First-principles data

crystal & space group & case & measured & functional & result \\
\hline
InGaAlBAs$_{4}$ & No. 82 & - & - & DFT (PBEsol) & a-axis lattice constant 5.555 Å; unit-cell parameter c 11.01 Å; theoretical density 5.101 g/cm³; average nearest-neighbor distance 2.262 Å; mean As NN distance 2.113 Å \\
BaPtTe & P-6m2 & - & - & r2SCAN meta-GGA & a-axis lattice constant 4.664 Å; unit-cell parameter c 4.651 Å; theoretical density 8.719 g/cm³; average nearest-neighbor distance 2.981 Å \\
MgHfF$_{6}$ & No. 225 & - & a = 7.916 Å (single crystal, 301 K, single-crystal X-ray diffraction) & HSE06 hybrid DFT & a-axis lattice constant 7.942 Å; theoretical density 4.200 g/cm³; average nearest-neighbor distance 1.983 Å \\
zirconium germanate & No. 65 & -0.8% biaxial strain in the (010) plane & - & HSE06 hybrid DFT & a-axis lattice constant 6.453 Å; b 6.676 Å; unit-cell parameter c 3.035 Å; theoretical density 5.788 g/cm³; average nearest-neighbor distance 1.919 Å; min. Ge–1NN distance 1.859 Å \\
ZrSnTe$_{4}$ & No. 10 & - & - & r2SCAN+D3(BJ) & a-axis lattice constant 6.680 Å; b 3.979 Å; unit-cell parameter c 7.301 Å; theoretical density 6.163 g/cm³; average nearest-neighbor distance 2.913 Å; lattice angle β of the conventional cell 90.30 degrees \\
Ca$_{2}$Al$_{3}$GaTe$_{8}$ & No. 6 & - & - & r2SCAN meta-GGA & a-axis lattice constant 6.682 Å; b 11.54 Å; unit-cell parameter c 6.687 Å; theoretical density 4.619 g/cm³; average nearest-neighbor distance 2.737 Å; lattice angle β of the conventional cell 119.3 degrees \\
PbBrI & No. 11 & -1% biaxial strain in the (100) plane & - & r2SCAN+rVV10 & a-axis lattice constant 7.429 Å; b 4.439 Å; unit-cell parameter c 7.675 Å; theoretical density 5.853 g/cm³; average nearest-neighbor distance 3.098 Å; min. Pb–1NN distance 3.044 Å \\
cesium nitrate & No. 59 & +2% biaxial strain in the (100) plane & unstrained CsNO3 (P31): density 3685 kg/m³, or 3.685 g/cm³ (298 K) & r2SCAN meta-GGA & a-axis lattice constant 5.514 Å; b 6.296 Å; unit-cell parameter c 5.187 Å; theoretical density 3.595 g/cm³; average nearest-neighbor distance 1.652 Å; min. N–1NN distance 1.254 Å \\
ScInN$_{2}$ & No. 156 & -3% uniaxial strain along [1-100] & - & r2SCAN meta-GGA & a-axis lattice constant 3.484 Å; unit-cell parameter c 5.552 Å; theoretical density 5.234 g/cm³; average nearest-neighbor distance 2.113 Å; min. In–1NN distance 2.149 Å; distance from In to its farthest first-shell neighbor 2.181 Å \\
TaMo$_{7}$ & No. 123 & - & - & r2SCAN meta-GGA & a-axis lattice constant 4.478 Å; unit-cell parameter c 6.337 Å; theoretical density 11.14 g/cm³; average nearest-neighbor distance 2.737 Å \\
ScIn$_{2}$GaN$_{4}$ & No. 12 & +3% biaxial strain in the (010) plane & - & r2SCAN meta-GGA & a-axis lattice constant 10.89 Å; b 3.148 Å; unit-cell parameter c 5.710 Å; theoretical density 6.888 g/cm³; average nearest-neighbor distance 2.222 Å; min. Ga–1NN distance 2.164 Å \\
α2-trititanium aluminide & - & - & a = 5.77, c = 4.62 Å (DO19), density 4.2 g/cm³ & r2SCAN meta-GGA & a-axis lattice constant 5.747 Å; unit-cell parameter c 4.631 Å; theoretical density 4.277 g/cm³; average nearest-neighbor distance 2.817 Å; average distance between Al and its 12 nearest neighbours 2.851 Å \\
Sc$_{2}$Ag$_{2}$C & No. 166 & - & - & r2SCAN meta-GGA & a-axis lattice constant 3.290 Å; unit-cell parameter c 27.69 Å; theoretical density 6.097 g/cm³; average nearest-neighbor distance 2.496 Å \\
MgTiRuIr & No. 216 & -2% biaxial strain in the (111) plane & - & r2SCAN meta-GGA & a-axis lattice constant 6.107 Å; theoretical density 10.67 g/cm³; average nearest-neighbor distance 2.619 Å; min. Ti–1NN distance 2.615 Å; distance from Ti to its farthest first-shell neighbor 2.731 Å; ε$_{zz}$ (z normal to the (111) plane) 1.917 % \\
GaSeCl & No. 11 & - & GaSeCl (phase not stated): density 3.54 g/cm³ & r2SCAN+D3(BJ) & a-axis lattice constant 5.492 Å; b 3.796 Å; unit-cell parameter c 7.500 Å; theoretical density 3.911 g/cm³; average nearest-neighbor distance 2.235 Å; lattice angle β of the conventional cell 90.75 degrees \\
HfAlC$_{2}$ & No. 123 & -2.4% uniaxial strain along [001] & - & r2SCAN meta-GGA & a-axis lattice constant 3.218 Å; unit-cell parameter c 4.350 Å; theoretical density 8.459 g/cm³; average nearest-neighbor distance 2.175 Å; min. C–1NN distance 2.175 Å; distance from C to its farthest first-shell neighbor 2.276 Å \\
InAl$_{2}$AsSb$_{2}$ & No. 156 & - & - & r2SCAN meta-GGA & a-axis lattice constant 4.336 Å; unit-cell parameter c 10.70 Å; theoretical density 4.646 g/cm³; average nearest-neighbor distance 2.634 Å \\
Sn$_{3}$Ge$_{4}$C & No. 156 & - & - & r2SCAN meta-GGA & a-axis lattice constant 4.049 Å; unit-cell parameter c 13.53 Å; theoretical density 5.695 g/cm³; average nearest-neighbor distance 2.388 Å; min. C–1NN distance 2.014 Å; distance from C to its farthest first-shell neighbor 2.014 Å \\
AlBNP & No. 25 & -2.4% uniaxial strain along [001] & - & r2SCAN meta-GGA & a-axis lattice constant 2.768 Å; b 3.404 Å; unit-cell parameter c 4.682 Å; theoretical density 3.116 g/cm³; average nearest-neighbor distance 1.790 Å; min. Al–1NN distance 1.905 Å \\
YInSc2Te2 & P4mm & - & - & r2SCAN meta-GGA & a-axis lattice constant 4.431 Å; unit-cell parameter c 8.109 Å; theoretical density 5.724 g/cm³; average nearest-neighbor distance 3.037 Å; min. In–1NN distance 3.219 Å; distance from In to its farthest first-shell neighbor 3.982 Å \\
ZrV$_{4}$W & No. 216 & at 9 GPa & - & r2SCAN meta-GGA & a-axis lattice constant 7.040 Å; theoretical density 9.116 g/cm³; average nearest-neighbor distance 2.630 Å; min. V–1NN distance 2.485 Å; distance from V to its farthest first-shell neighbor 2.492 Å; volume change -4.191 % \\
TaRh$_{2}$ & No. 65 & -0.8% biaxial strain in the (001) plane & - & r2SCAN meta-GGA & a-axis lattice constant 3.880 Å; b 11.90 Å; unit-cell parameter c 3.838 Å; theoretical density 14.50 g/cm³; average nearest-neighbor distance 2.684 Å; min. Ta–1NN distance 2.656 Å \\
Cu$_{2}$SnTe$_{3}$ & No. 44 & - & a = 4.274, b = 12.833 Å (powder XRD, on the paper's own axes); Cu2SnTe3 (tetragonal): density 6.27 g/cm³ (calculated from X-ray cell) & r2SCAN meta-GGA & a-axis lattice constant 4.362 Å; b 12.98 Å; unit-cell parameter c 6.081 Å; theoretical density 6.061 g/cm³; average nearest-neighbor distance 2.610 Å \\
NiAu$_{2}$CuSn$_{2}$ & No. 71 & - & - & r2SCAN meta-GGA & a-axis lattice constant 3.951 Å; b 4.202 Å; unit-cell parameter c 12.73 Å; theoretical density 11.84 g/cm³; average nearest-neighbor distance 2.673 Å; min. Au–1NN distance 2.621 Å \\
rock-salt strontium oxide & No. 225 & at 12 GPa & SrO (Fm-3m) at ambient pressure: a = 5.14 Å; SrO (cubic, Fm-3m) at ambient pressure: density 5.1 g/cm³ (298 K) & DFT (PBEsol) & a-axis lattice constant 4.963 Å; theoretical density 5.629 g/cm³; average nearest-neighbor distance 2.482 Å; min. Sr–1NN distance 2.482 Å; distance from Sr to its farthest first-shell neighbor 2.482 Å; volume change -9.648 % \\
Ca$_{2}$HfZrSbP$_{3}$ & No. 6 & +1% biaxial strain in the (001) plane & - & r2SCAN meta-GGA & a-axis lattice constant 6.898 Å; b 3.956 Å; unit-cell parameter c 7.140 Å; theoretical density 5.080 g/cm³; average nearest-neighbor distance 2.744 Å; min. Hf–1NN distance 2.629 Å \\
Sr3Sc2Ag2O5Se2 & I4/mmm & - & a = 4.134, c = 27.808 Å (powder XRD) & r2SCAN meta-GGA & a-axis lattice constant 4.134 Å; unit-cell parameter c 28.00 Å; theoretical density 5.597 g/cm³; average nearest-neighbor distance 2.381 Å \\
Zr$_{2}$TaNb$_{5}$S$_{12}$ & No. 1 & - & - & HSE06 hybrid DFT & a-axis lattice constant 7.816 Å; b 7.817 Å; unit-cell parameter c 7.821 Å; theoretical density 4.745 g/cm³; average nearest-neighbor distance 2.433 Å; average distance between Zr and its 6 nearest neighbours 2.520 Å \\
Sn2Ge2Se3Te & Pm & +3% uniaxial strain along [010] & - & r2SCAN+rVV10 & a-axis lattice constant 4.596 Å; b 4.146 Å; unit-cell parameter c 11.38 Å; theoretical density 5.724 g/cm³; average nearest-neighbor distance 2.655 Å; min. Ge–1NN distance 2.545 Å \\
MnGa & No. 198 & at 5 GPa & - & r2SCAN meta-GGA & a-axis lattice constant 4.800 Å; theoretical density 7.487 g/cm³; average nearest-neighbor distance 2.545 Å; min. Mn–1NN distance 2.545 Å; distance from Mn to its farthest first-shell neighbor 2.959 Å; volume change -4.582 % \\
InGa$_{2}$As$_{2}$P & No. 8 & - & - & HSE06 hybrid DFT & a-axis lattice constant 7.034 Å; b 4.066 Å; unit-cell parameter c 10.01 Å; theoretical density 5.046 g/cm³; average nearest-neighbor distance 2.469 Å; average distance between Ga and its 4 nearest neighbours 2.463 Å \\
Cs$_{2}$Na$_{2}$Mg$_{4}$SbAs$_{3}$ & No. 107 & - & - & r2SCAN meta-GGA & a-axis lattice constant 6.421 Å; unit-cell parameter c 17.90 Å; theoretical density 3.401 g/cm³; average nearest-neighbor distance 2.974 Å; min. Mg–1NN distance 2.671 Å; distance from Mg to its farthest first-shell neighbor 3.289 Å \\